Simulation summary

Crystal	Space group	System	Functional	Remark	Result	experimental value
Sc2Al3	P4/m	-	PET-MAD-S 1.6 (machine-learned potential)	without LO-TO splitting	highest zone-center phonon 318 cm-1	-
Y$_2$O$_3$	#12	-	PET-OMat-S (machine-learned potential)	-	volume 13.7 Å³/atom	Y2O3 (Ia-3): volume = 14.89 Å³/atom (diffraction)
TlIn4IBr4	Imm2	-	GGA-PBEsol	doubtful	electron effective mass 0.24 m_e	-
SrNiZnGe$_2$	#107	-	GGA-PBEsol	-	bulk modulus 77 GPa	-
SnHfO3	R3m	-	r²SCAN-L	-	electron effective mass 0.41 m_e	-
MgZnSb$_2$O$_7$	#5	-	r²SCAN-L	doubtful	hole mass (harmonic mean over directions) 5.381 m_e	-
Cr2Ge2STe3	R3m	-	PBEsol+DMFT	-	calculated band gap 0.00 eV	-
Zr$_2$SnS$_2$Se$_4$	#156	-	r²SCAN+D3(BJ)	without LO-TO splitting	highest zone-center phonon 328 cm-1	-
ordered Sc$_{0.125}$Al$_{0.875}$N	#156	-	LDA	-	calculated band gap 2.96 eV	-
NaBaSF	#129	-	TM	-	calculated band gap 3.40 eV	-
Mg$_2$GeZn$_2$O$_5$	#160	-	LDA	-	calculated smallest direct gap 0.975 eV	-
Ru$_2$CuAl$_3$	#65	under 2.5 GPa pressure	r²SCAN	-	lowest optical phonon at the zone centre (negative if imaginary) 143.3 cm⁻¹	-
MgTiPtZn	#216	-	SOGGA11	-	density of states within about 0.2 eV of the Fermi level 0.510 states/eV per atom; mean Fermi velocity 2.929 10⁵ m/s; shear modulus (Hill average) 47.55 GPa; Young's modulus (Hill average) 125.7 GPa; elastic constant C11 145.7 GPa; elastic constant C12 103.0 GPa	-
ScPO$_4$	#13	-	r²SCAN	-	static dielectric constant 21.2	-
RuO$_2$	#136	+3.38% shear deformation between [100] and [001]	GGA-PBEsol	-	resistivity at 300 K 39.5 μΩ cm	unstrained RuO2 (P42/mnm): resistivity = 35 μΩ cm
Sr$_2$AuCu	#38	-	LDA	-	volume 26.6 Å³/atom	-
C	#166	uniaxial strain ε = +3.6% along [0001]	vdW-DF-C09	-	energy relative to the unstrained cell 1.936 meV/atom; uniaxial stress, positive in tension 1.759 GPa	-
TaZnAl	P4/nmm	on the lattice of TaAuAl	rMS-RPBEl	-	density of states within about 0.2 eV of the Fermi level 0.490 states/eV per atom	-
TbGeBi	Cmcm	-	r²SCAN	-	magnetic moment 1.98 μB/atom	-
hexagonal La$_2$O$_3$	-	uniaxially strained by +3% along [11$\bar{2}$0], zero transverse strain	GGA-PBEsol	-	static dielectric constant 32.0	unstrained La2O3 (hexagonal, P-3m1): static permittivity = 30
Na$_2$CoSnO$_4$	#10	-	HSE	-	lattice constant a 5.441 Å; lattice constant b 3.123 Å; lattice constant c 5.686 Å; density 5.223 g/cm³; mean distance to the nearest neighbour 2.151 Å; β of the conventional cell 108.8 °	-
CaAg$_5$In	#119	-	HSE	-	density of states within about 0.2 eV of the Fermi level 0.313 states/eV per atom	-
ordered AlSI$_{0.5}$Br$_{0.5}$	#8	+3.6% shear deformation between [010] and [100]	rev-vdW-DF2	-	energy relative to the unstrained cell 0.953 meV/atom; shear stress 0.297 GPa	-
CsIrSe2	P63/mmc	-	SOGGA11	-	elastic constant C13 15.67 GPa; elastic constant C33 50.58 GPa; elastic constant C44 17.93 GPa; Poisson's ratio (Hill average) 0.229; longitudinal speed of sound in a polycrystal 3.203 km/s; transverse speed of sound in a polycrystal 1.899 km/s	-